Na2Er2B2TeO10 (P21/c): calculated and measured properties

### Volume
| source | value | notes |
|---|---|---|
| DFT (r2SCAN) | 11.81 Å³/atom | calculated |
| measured | 11.94 Å³/atom | 293 K, diffraction |